crystal & symmetry & case & functional & remark & result & observed \\
\hline
SeTeW & P-3m1, No. 164 & C2/m order with 10% unlike pairs & EV93 & - & calculated band-gap energy 0.81 eV & - \\
IrNi$_7$ & Fm-3m, No. 225 & - & r2SCAN & doubtful & formation energy 0.01 eV/atom & - \\
LiNCO & R-3 & - & HSE06 & - & calculated smallest valence-to-conduction band gap at the same k-point 6.574 eV & - \\
CoGeTi & P-62m, No. 189 & at 2.5 GPa & r2SCAN & - & D(E) averaged from about 0.2 eV below to about 0.2 eV above E$_F$ 0.586 states/eV per atom; electron spin polarization in an energy window around E$_F$ 13.13 %; largest local magnetic moment (spin contribution) 0.605 μB & - \\
β-lead(II) oxide & Pbcm, No. 57 & -0.8% uniaxial strain along [001] & r²SCAN+D3(BJ) & - & calculated smallest valence-to-conduction band gap at the same k-point 2.729 eV & unstrained PbO (P4/nmm): smallest direct gap = 2.84 eV (300 K, optical absorption) \\
Y2MnS4 & Fd-3m & +3% uniaxial strain along [001], other dimensions held & PBEsol & - & harmonic average of the effective mass of holes over crystal directions 0.445 m_0; largest local magnetic moment (spin contribution) 4.262 μB; spin-orbit-induced magnetic anisotropy energy (positive for an easy axis) -0.001 meV/atom; K$_u$ -0.004 MJ/m³; orbital magnetic moment of the most magnetic element 0.003 μB; strain energy E$_s$ 5.931 meV/atom & - \\
TaTi$_5$ & Amm2, No. 38 & - & HSE06 & - & D(E) averaged from about 0.2 eV below to about 0.2 eV above E$_F$ 0.780 states/eV per atom & - \\
HfTiNi2Si2 & Amm2 & - & optB86b-vdW & doubtful: it includes the strain energy of another functional's geometry & formation energy -0.35 eV/atom & - \\
F$_2$Fe$_2$O$_4$Sr$_3$ & I4/mmm, No. 139 & - & PBEsol & - & polycrystalline transverse sound velocity 2.796 km s⁻¹; elastic Debye temperature θ$_D$ 392.1 K & - \\
luzonite AsCu$_3$S$_4$ & - & - & PBEsol & - & atomic volume 17.8 Å³/atom & AsCu3S4 (Pmn21): volume = 18.46 Å³/atom (diffraction) \\
Ge$_2$IrPtSi$_2$ & R-3m, No. 166 & - & MACE-MPA-0 (machine-learned potential) & - & second-order elastic constant C$_{44}$ 31.73 GPa; Poisson's ratio ν$_H$ in the Hill approximation 0.404; longitudinal sound speed in the polycrystalline material 4.500 km s⁻¹; polycrystalline transverse sound velocity 1.805 km s⁻¹; elastic Debye temperature θ$_D$ 236.9 K & - \\
brownmillerite In$_2$O$_5$Sr$_2$ & Ima2, No. 46 & +0.8% biaxial strain in the (100) plane & PBEsol & - & strain energy E$_s$ 0.877 meV/atom; mean in-plane normal stress in the tension-positive convention 1.281 GPa & - \\